Calculated properties

ZrGeO4 (zirconium germanate) [I41/a, #88]; PBEsol; formation energy: -2.65 eV per atom
MoAl5 [R-3c], neutral Al vacancy (next to 9 Al and 3 Mo), 48-atom cell; r2SCAN; density of states within about 0.4 eV of the Fermi level: 0.191 states/eV per atom
K4I3Cl [Pm-3m, #221]; HSE06+D3(BJ); calculated widest gap near the Fermi level: 5.070 eV; calculated gap between filled and empty levels: 5.070 eV
FeCoB (iron cobalt boride) [Fmmm, #69], (110)-oriented surface, thickness t = 3.6 Å; PET-OMat-S (machine-learned potential); surface energy: 2.59 J/m²
GaInPAs [I212121, #24]; r2SCAN; volume: 24.1 Å³ per atom
cubic boron phosphide; PBE; mean electronic relative permittivity: 9.128; long-wavelength refractive index (mean over directions): 3.021; birefringence (extraordinary less ordinary index): 0.000 [observed: electronic permittivity = 7.8 (300 K), refractive index = 3.26 (at 514.5 nm, 298 K, Brewster angle)]
In2PSb [R3m], neutral Sb interstitial, 28-atom cell, from the pure elements; r2SCAN; formation energy: 2.71 eV
YB6 (yttrium hexaboride) [Pm-3m, #221], (111)-oriented surface, thickness t = 4.7 Å; PBE; electron affinity: 4.41 eV
Cd5ZnS3Se3 [P3m1], Sb substituting for S (next to 4 Cd), 1 in 9; r2SCAN; lattice constant a: 4.195 Å; lattice constant c: 20.93 Å; mean distance from the doped site to its 4 nearest neighbours: 2.744 Å; change in volume per atom: 1.677 %
MnCoP (manganese cobalt phosphide) [Pnma, #62], P-site S, 12.5% S doping; PBEsol; density of states within about 0.4 eV of the Fermi level: 0.519 states/eV per atom; spin polarisation near the Fermi level: -23.40 %; net spin moment of the cell: 23.31 μB; largest spin moment on one atom: 2.550 μB
tetragonal barium titanate, neutral O vacancy (next to 1 Ti), 30-atom host supercell; HSEsol (remark: doubtful); net spin moment of the cell: 2 μB
Al5GaP4Sb2 [P1, #1], Sb-site Ge (next to 4 Al), 1 out of 4; r2SCAN (remark: doubtful); substitution energy: 0.50 eV
AcOBr (actinium oxybromide) [P4/nmm, #129]; r2SCAN; volume: 23.5 Å³ per atom [observed: volume = 22.62 Å³/atom (diffraction)]
half-Heusler LuPtBi [F-43m], (110) surface, 9.4 Å film; PBE (remark: doubtful); density of states within about 0.2 eV of the Fermi level: 0.172 states/eV per atom
4H-germanium(0001) surface [P63/mmc, #194], H-capped slab of thickness 19.7 Å; PBEsol; ionization potential: 4.23 eV
R8 silicon(10-10) surface, H-capped slab of thickness 8.9 Å; HSE06; calculated band gap: 1.40 eV [observed: bulk Si (Fd-3m): band gap = 1.17 eV (indirect)]
GaAlIn2SSe3 [P3m1, #156]; PBE+D3(BJ) (remark: doubtful: the cell and its end members may not have kept one structure); energy of mixing from In2Ga2SSe3 and In2Al2SSe3 in the P3m1 structure: -9.478 meV/atom
ZrPtSi2 (zirconium platinum silicide) [Pmn21, #31]; LDA; formation energy: -0.79 eV per atom
SbI3, sheet; r2SCAN; electron affinity: 3.92 eV
CSi9 [I-4m2, #119], Si-site Mg (site 1 of 5), 1 out of 45; PBE; lattice constant c: 26.58 Å; mean distance from the doped site to its 4 nearest neighbours: 2.499 Å; change in volume per atom: -0.119 %
SnSi3 [Pmma], (100) surface, 8.0 Å film, hydrogen-capped; PET-MAD-S 1.6 (machine-learned potential); surface energy relative to the bulk and H2 molecules: 0.235 J/m²
TiSn2S6 [C2/m], sheet, 2 layers; PET-OMAD-S+D3(BJ) (machine-learned potential); cleavage energy: 0.60 J/m²
Mg3HgS2Se2(11-20) surface [P3m1, #156], thickness t = 6.2 Å; r2SCAN; electron affinity: 3.66 eV
AlInP2 (aluminum indium phosphide) [P-4m2, #115]; WC; hole mass (harmonic mean over directions): 0.238 m_e; energy of mixing from AlP and InP in the F-43m structure: 11.43 meV/atom
Lu2AlGaB8 (lutetium aluminum gallium boride) [Amm2, #38]; PBEsol; volume: 9.8 Å³ per atom
Ga4SeS3 [P3m1, #156]; PBE0@PBE; calculated widest gap near the Fermi level: 2.793 eV; calculated gap between filled and empty levels: 2.793 eV
tetragonal hafnium oxide(100) surface, thickness t = 9.0 Å; PET-MAD-S 1.6+D3(BJ) (machine-learned potential); surface energy: 1.98 J/m²
In3Al2PAs4 [Cm]; LDA; calculated widest gap near the Fermi level: 0.435 eV; calculated gap between filled and empty levels: 0.435 eV
NbWS4 [P-6m2], Sb substituting for S (next to 3 Nb), 25% Sb; optB88-vdW; density of states within about 0.4 eV of the Fermi level: 0.255 states/eV per atom
rock-salt lead telluride(001) surface, thickness t = 9.7 Å; PW91; ionization potential: 4.39 eV [observed: PbTe (Fm-3m): ionisation energy = 4.9 eV (photoemission threshold)]
BiSb3Se3Te3, neutral Se antisite on the Te site (site 3 of 3) in a sheet, 20-atom host supercell; PBEsol+D3(BJ) (remark: doubtful); electron affinity: 4.53 eV
zinc-blende SiGe(110) surface [F-43m, #216], H-capped slab of thickness 9.9 Å; HSE06@PBE; electron affinity: 3.16 eV